Task: estimate the rigid-ion Morse (force field) result for Li<sub>8</sub>SiGeO<sub>8</sub> (Amm2, no. 38) (uniaxial strain ∥ [010]: +0.8%).
Answer: volume per atom 9.5 Å³ per atom

Q: What does PBE+U give for Sr4Ni6WO16 (Fmm2)?
A: The enthalpy of formation is -1.77 eV atom⁻¹.

Task: estimate the WC result for Sc<sub>2</sub>V<sub>2</sub>PtCu (P4/mmm, no. 123).
Answer: N(E) within ~0.2 eV of E<sub>F</sub> 0.926 states/eV per atom

Q: What does DFT-r2SCAN give for Mn<sub>2</sub>Ir<sub>4</sub>HgGe (R-3m, no. 166) (ε<sub>biax</sub> = -1.5% in the (0001) plane)?
A: The N(E) within ~0.2 eV of E<sub>F</sub> is 0.486 states/eV per atom, the spin polarisation near the Fermi level is 73.73 %, the largest on-site spin moment is 3.682 Bohr magnetons, the strain energy is 8.460 meV/atom and the average in-plane stress (tensile positive) is -6.187 GPa.

Q: What does DFT-PBE give for FePtNi<sub>4</sub> (P3m1, no. 156) (biaxially strained by +1% in the (0001) plane, cell otherwise fixed)?
A: The magnetic moment per atom is 0.91 μB/atom.

Q: What does rev-vdW-DF2 give for GeBi4Te7 (P-3m1)?
A: The lattice parameter a is 4.389 angstrom, the lattice parameter c is 23.99 angstrom, the volumetric mass density is 7.477 g/cc and the avg. NN distance r<sub>NN</sub> is 3.083 angstrom.
Experiment gives GeBi4Te7 (P-3m1) a = 4.351 Å (trigonal) and a density of 7.638 g/cm³ (trigonal, from X-ray cell).

Q: What does MACE-MPA-0 (machine-learned potential) give for Fe2CuNi5 (Pmmm) (-0.5% biaxial strain in the (001) plane)?
A: The volume per atom is 11.3 Å³ per atom.

Task: estimate the Stillinger-Weber (force field) result for HgZnTe<sub>2</sub> (R3m, no. 160).
Answer: volume per atom 30.9 Å³ per atom

Q: What does PET-OMAD-S+D3(BJ) (machine-learned potential) give for rhombohedral tungsten disulfide (pressurized to 0.5 GPa)?
A: The volume per atom is 16.3 Å³ per atom.
In experiments on WS2 (R3m) at ambient pressure, the volume is 17.74 Å³/atom (diffraction).

Task: estimate the DFT-PBE result for Ba2TiSnO6 (Pmm2) (-1.6% uniaxial strain along [001]) (remark: doubtful).
Answer: harmonic mean of the directional hole effective masses 1.135 mₑ

Task: estimate the PET-OMAD-S (machine-learned potential) result for Ag2ZnSnS4 (I-42m) (+0.8% biaxial strain in the (100) plane).
Answer: volume per atom 22.3 Å³ per atom

Q: What does PET-OMat-S (machine-learned potential) give for Ta<sub>3</sub>Se<sub>4</sub> (C2/m, no. 12)?
A: The volume per atom is 20.0 Å³ per atom.

Task: estimate the DFT-PBEsol result for TiMoN<sub>2</sub> (P6<sub>3</sub>/mmc, no. 194) (pressurized to 4 GPa).
Answer: N(E) within ~0.2 eV of E<sub>F</sub> 0.583 states/eV per atom

Task: estimate the rSCAN result for HfGe<sub>2</sub>Si<sub>3</sub>N<sub>8</sub> (C2, no. 5).
Answer: average electron effective mass 0.45 mₑ

Task: estimate the PET-MAD-S 1.6+D3(BJ) (machine-learned potential) result for AsSbSeTe<sub>2</sub> (R3m, no. 160).
Answer: compression modulus 30 GPa

Q: What does DFT-PBEsol give for ZrTiSi2 (Pmmm)?
A: The N(E) within ~0.2 eV of E<sub>F</sub> is 0.507 states/eV per atom, the average band velocity magnitude at E<sub>F</sub> is 4.717 10⁵ m/s, the Hill shear modulus is 51.30 GPa, the Young's modulus (Voigt–Reuss–Hill average) is 136.3 GPa, the ν<sub>VRH</sub> is 0.329 and the longitudinal wave speed c<sub>L</sub> in a polycrystal is 6.267 km/s.

Task: estimate the optB88-vdW result for LuGa<sub>2</sub>AlSe<sub>6</sub> (R3, no. 146).
Answer: average electron effective mass 0.08 mₑ

Q: What does AM05 give for LaAg<sub>5</sub> (P6/mmm, no. 191)?
A: The volume per atom is 20.8 Å³ per atom.

Q: What does DFT-PBE give for TiHfCN (R3m) (-1.5% uniaxial strain along [0001])?
A: The volume per atom is 10.9 Å³ per atom.

Q: What does DFT-PBE give for GeSe<sub>2</sub> (germanium diselenide) (P-3m1, no. 164)?
A: The N(E) within ~0.2 eV of E<sub>F</sub> is 0.290 states/eV per atom and the average band velocity magnitude at E<sub>F</sub> is 3.273 10⁵ m/s.

Task: estimate the PET-OMat-S (machine-learned potential) result for AlGa<sub>3</sub>P<sub>4</sub> (P-43m, no. 215).
Answer: lowest Γ-point phonon frequency excluding acoustic modes (imaginary reported as negative) 99.36 1/cm

Q: What does DFT-PBE give for Ti<sub>4</sub>InAlP<sub>2</sub> (P-6m2, no. 187)?
A: The volume per atom is 17.6 Å³ per atom.

Q: What does PBE0 give for In3GaP2As2 (Cm) (+2% biaxial strain in the (001) plane) (remark: doubtful: the step to a band edge, which was taken from another method's bands, may not hold here)?
A: The theoretical E<sub>g</sub> is 0.82 eV.

Task: estimate the DFT-PBEsol result for Cs<sub>2</sub>Ag<sub>2</sub>SiGeO<sub>6</sub> (C2, no. 5).
Answer: volume per atom 17.7 Å³ per atom

Q: What does PBE+D3(BJ) give for WReS3Se (P3m1)?
A: The enthalpy of formation is -0.59 eV atom⁻¹.

Task: estimate the WC result for Mg<sub>5</sub>Cd<sub>3</sub>Te<sub>8</sub> (P222, no. 16).
Answer: volume per atom 33.6 Å³ per atom

Task: estimate the DFT (LDA) result for KSe<sub>3</sub>Cl (R3m, no. 160).
Answer: lowest Γ-point phonon frequency excluding acoustic modes (imaginary reported as negative) -36.34 1/cm

Q: What does rev-vdW-DF2 give for AuTlAsCl (P3m1, no. 156) (pressurized to 4 GPa)?
A: The N(E) within ~0.2 eV of E<sub>F</sub> is 0.697 states/eV per atom.

Task: estimate the DFT-PBEsol result for LiAgH<sub>2</sub> (Pmn2<sub>1</sub>, no. 31).
Answer: harmonic mean of the directional hole effective masses 0.358 mₑ, Hill shear modulus 22.61 GPa, Young's modulus (Voigt–Reuss–Hill average) 58.92 GPa, ν<sub>VRH</sub> 0.303 and longitudinal wave speed c<sub>L</sub> in a polycrystal 4.091 km/s

Q: What does rev-vdW-DF2 give for pyrochroite H2MnO2 (P-3m1) (remark: not the ground state)?
A: The C<sub>44</sub> is 23.62 GPa, the largest on-site spin moment is 4.501 Bohr magnetons and the ν<sub>VRH</sub> is 0.255.
As measured, it has an ordered moment of 4.95 μB (powder, for Mn, low-temperature magnetic structure determination).

Q: What does rev-vdW-DF2 give for TaMoS<sub>2</sub>Te<sub>2</sub> (P3m1, no. 156)?
A: The volume per atom is 22.1 Å³ per atom.

Q: What does optB88-vdW give for Hf<sub>2</sub>ZrS<sub>6</sub> (P-3m1, no. 164)?
A: The harmonic mean of the directional hole effective masses is 0.711 mₑ.